Task: estimate the DFT-LDA result for ZrRuBr6 (space group P31m).
Answer: formation energy -1.3 eV/atom

Task: estimate the WC result for orthorhombic Cu1 O2 Sr1 (space group Cmcm, #63) (-2% biaxial strain in the (010) plane).
Answer: volume 14 Å³/atom

Q: What does hybrid DFT (HSE06) give for orthorhombic Co2 La1 Lu1 Si2 (space group Imma, #74) (remark: doubtful)?
A: The calculated band gap is 0.3 eV.

Task: estimate the DFT (r2SCAN) result for hexagonal F2 H1 Na1 (space group P63/mmc, #194).
Answer: formation energy -2.4 eV/atom
In experiments on F2 H1 Na1 (R-3m), the formation enthalpy is -2.385 eV/atom (298.15 K, evaluated thermochemical table).

Task: estimate the DFT (PBEsol) result for tetragonal Ag1 Cu1 Zr4 (space group I422, #97).
Answer: density of states within about 0.2 eV of the Fermi level 1.346 states/eV per atom, shear modulus (Hill average) 10.84 GPa, Young's modulus (Hill average) 31.56 GPa, elastic constant C11 150.3 GPa, elastic constant C12 102.9 GPa and elastic constant C13 98.63 GPa

Q: What does optB88-vdW+SOC give for MnCo2Ge (space group Fm-3m) (at 2.5 GPa)?
A: The magnetic moment is 1.2 μB/atom.
In experiments on MnCo2Ge (Fm-3m) at ambient pressure, the saturation moment per atom is 1.25 μB (polycrystal, 4.2 K, magnetisation at 70 kOe).

Q: What does TM give for CaNbB4 (space group P6/mmm)?
A: The density of states within about 0.4 eV of the Fermi level is 0.281 states/eV per atom.

Q: What does MACE-MPA-0 (machine-learned potential) give for monoclinic S1 Te1 Ti1 (space group Cm, #8) (remark: doubtful: it includes the strain energy of another functional's geometry)?
A: The formation energy is -0.9 eV/atom.

Task: estimate the hybrid DFT (HSE06) result for tetragonal Br2 Cl1 In2 K1 (space group I4/mmm, #139).
Answer: formation energy -1.2 eV/atom

Q: What does PET-OMat-S (machine-learned potential) give for trigonal C6 Ti5 Zr1 (space group P-3m1, #164)?
A: The volume is 11 Å³/atom.

Task: estimate the DFT (r2SCAN) result for tetragonal Ba1 S2 (space group I4/mcm, #140) (+0.5% biaxial strain in the (001) plane).
Answer: strain normal to the (001) plane -0.337 %

Q: What does DFT-LDA give for tetragonal Ag1 Y5 (space group P4/mmm, #123)?
A: The calculated band gap is 0.0 eV.

Task: estimate the PET-OMAD-S (machine-learned potential) result for orthorhombic Mo2 Ti1 (space group Fmmm, #69).
Answer: volume 15 Å³/atom

Task: estimate the DFT (PBEsol) result for cubic Al1 Fe1 Ir1 Ta1 (space group F-43m, #216) (remark: without LO-TO splitting).
Answer: highest zone-center phonon 305 cm-1

Task: estimate the DFT (r2SCAN) result for tetragonal Ca1 I2 (space group P42/mnm, #136).
Answer: formation energy -2.0 eV/atom
Measurements on Ca1 I2 (P-3m1) find a formation enthalpy of -533.5 kJ/mol, or -1.843 eV/atom (single crystal, 298 K).

Q: What does r2SCAN+D3(BJ)-ATM give for Na2YBiTe4 (space group P2/m) (remark: doubtful)?
A: The electron effective mass is 0.22 m_e.